{"formula": "TlCl", "sg": "Fm-3m", "observed": "TlCl (Pm-3m): volume = 29.68 Å³/atom (diffraction)", "xc": "HSE06", "volume [Å³/atom]": 35}
{"formula": "YAlGeO5", "sg": "Pbam", "case": "Zn substituting for Al, 1 in 4", "xc": "r2SCAN-L", "remark": "doubtful: it includes the strain energy of another functional's geometry", "substitution energy [eV]": 6.2}
{"formula": "YScInN3", "sg": "Pmmn", "case": "Sn replacing In (Sn_In), 1/8 substitution", "xc": "HSE06", "calculated widest gap near the Fermi level [eV]": 2.166, "calculated gap between filled and empty levels [eV]": 0.000}
{"formula": "Sc2CoAs", "sg": "Amm2", "case": "(110) surface, 7.8 Å film", "xc": "PBEsol", "electron affinity [eV]": 3.5}
{"formula": "Mg2Rh", "sg": "P-62m", "case": "Ag replacing Mg (Ag_Mg) (12-fold site), 1/18 substitution", "xc": "BEEF-vdW", "remark": "doubtful: it includes the strain energy of another functional's geometry", "substitution energy [eV]": 0.7}
{"formula": "MgTi2CrIr2Al2", "sg": "P-4m2", "case": "Mn substituting for Ir (14-fold site), 1 in 8", "xc": "r2SCAN", "remark": "doubtful: the cells may be in different spin or electronic states, so their differences needn't come from the stated change", "density of states within about 0.4 eV of the Fermi level [states/eV per atom]": 0.296, "spin polarisation near the Fermi level [%]": 14.23, "net spin moment of the cell [μB]": 1.794}
{"formula": "TlZnCl3", "sg": "Cc", "case": "Te replacing Cl (Te_Cl) (site 2 of 3), 1/18 substitution", "xc": "PBEsol", "net spin moment of the cell [μB]": 1, "largest spin moment on one atom [μB]": 0.404}
{"formula": "Ta2WCo9", "sg": "P-3m1", "xc": "EAM (force field)", "bulk modulus [GPa]": 215}